Formula & Symmetry & System & Functional & Calculated band gap E_g [eV] & measured \\
\hline
BiNa2KO4 & P2/c & - & HSE06 & 2.56 & - \\
Ga3SbAs2 & I-4m2 & - & r2SCAN+rVV10 & 0.51 & - \\
Sn2BaAsN & P1 & - & r2SCAN & 0.00 & - \\
Cr3TiB8 & R3m & spin-paired calculation & r2SCAN & 0.00 & - \\
Bi2InNaCs2 & Ibam & - & QSGW & 1.12 & - \\
OsKCs2O6 & Pmn21 & - & HSE06 & 2.83 & - \\
Cs6LiTl5Sn7 & Cm & - & HSE06 & 1.09 & - \\
AlPO4 & C2/m & - & HSE06 & 7.24 & AlPO4 (phase not stated): optical gap 8.1 eV \\
zinc-blende GaAs & F-43m & - & an optimally tuned hybrid with spin-orbit coupling & 1.25 & band gap 1.43 eV (sphalerite, at Γ) \\
NiCuKF6 & F-43m & - & HSE06 & 2.16 & - \\
In2GeO2 & Immm & - & r2SCAN & 0.00 & - \\
CsSi & I41/acd & - & HSE06 & 1.75 & - \\
Zr4YO9 & P1 & - & r2SCAN & 0.37 & - \\
BiPO4 & Pnma & - & HSE06 & 5.08 & BiPO4 (P21/c): band gap 4.49 eV (powder, diffuse reflectance) \\
CmPS3 & P21/m & - & HSE06+D3 & 2.00 & - \\
Bi2Se3 & Fddd & - & r2SCAN+rVV10 & 0.78 & Bi2Se3 (phase not stated): band gap 0.3 eV (approximate value) \\